Simulation summary

[PBEsol+U] spinel ZnGa2O4 (Fd-3m, #227): hole effective mass (harmonic mean over directions) = 1.719 mₑ
[DFT (r2SCAN)] tetragonal Pb4ZnS3Se2 (I4mm, #107): average volume per atom = 26.3 Å³ per atom
[OFR2] monoclinic TiSn3S4Te4 (C2, #5), -0.75% isotropic strain within the (100) plane: near-Fermi-level density of states (DOS, window half-width ≈ 0.4 eV) = 0.389 states/eV per atom
[hybrid DFT (HSE06)] tetragonal KBaHgSb (P4/nmm, #129) (remark: doubtful: it includes the strain energy of another functional's geometry): ΔE relative to the F-43m configuration = 5.478 meV/atom
[DFT (r2SCAN)] orthorhombic TiCoPtCu (Pmmm, #47), pressurized to 6 GPa: near-Fermi-level density of states (DOS, window half-width ≈ 0.2 eV) = 0.234 states/eV per atom, Fermi-surface average of vF = 3.669 10⁵ m/s
[DFT-PBEsol] monoclinic CrSO4 (C2/c, #15): ρ_calc = 2.945 g/cm3, ⟨dNN⟩ = 1.570 Å, lattice parameter a = 7.866 Å, unit-cell parameter b = 5.539 Å, lattice parameter c = 7.724 Å, β angle of the conventional unit cell = 97.08 degrees
[DFT (r2SCAN)] tetragonal Sr3Sc2O7 (I4/mmm, #139), (001) plane strained biaxially by +1.5%, remaining dimensions unchanged: ⟨dNN⟩ = 2.211 Å, minimum distance from O to its nearest neighbors = 2.072 Å, longest O–X distance (X = first-shell neighbor) = 2.095 Å
[hybrid DFT (HSE06)] PdHgIn4 (P4/mmm): near-Fermi-level density of states (DOS, window half-width ≈ 0.2 eV) = 0.296 states/eV per atom
[hybrid DFT (HSE06)] Mg2Hg2S3Se (R3m): formation enthalpy = -0.87 eV/atom
[DFT (r2SCAN)] CdHgSSe (Ima2), +2% biaxial strain in the (001) plane: lattice parameter a = 8.710 Å, unit-cell parameter b = 8.700 Å, lattice parameter c = 11.71 Å, ρ_calc = 6.347 g/cm3, ⟨dNN⟩ = 2.597 Å, minimum distance from Hg to its nearest neighbors = 2.590 Å
[DFT-PBEsol] monoclinic Nb8Ni3Pd (C2/m, #12): near-Fermi-level density of states (DOS, window half-width ≈ 0.4 eV) = 0.827 states/eV per atom, modulus of rigidity (Hill average) = 68.37 GPa, VRH Young's modulus = 184.0 GPa, νH = 0.346, polycrystalline P-wave velocity = 5.611 km s⁻¹, transverse wave speed cT in a polycrystalline solid = 2.725 km s⁻¹
[r2SCAN-L] tetragonal BaLaFeTaO6 (I-4, #82), -2.4% axial strain in the [100] direction: near-Fermi-level density of states (DOS, window half-width ≈ 0.2 eV) = 0.115 states/eV per atom, spin polarisation of the electronic states near the Fermi level = -100 %, highest spin magnetic moment among all atomic sites = 3.550 μ_B
[PBEsol+SOC] tetragonal NdPd2Sn2 (I4/mmm, #139), lattice fixed to that of NdPd2Ge2: near-Fermi-level density of states (DOS, window half-width ≈ 0.2 eV) = 1.462 states/eV per atom, highest spin magnetic moment among all atomic sites = 3.004 μ_B, largest single-atom μ_orb (magnitude) = 2.288 μ_B
[optB88-vdW] monoclinic ScTa5 (Cm, #8), pressurized to 1 GPa: near-Fermi-level density of states (DOS, window half-width ≈ 0.2 eV) = 1.118 states/eV per atom
[DFT-PBEsol] Co4Ni3Cu (P2/m): average volume per atom = 10.5 Å³ per atom
[BEEF-vdW] Au3Cd (I4/mmm), -2% uniaxial strain along [110]: average volume per atom = 19.2 Å³ per atom [experiment: unstrained Au3Cd (P4/mmm): volume = 17.46 Å³/atom (diffraction)]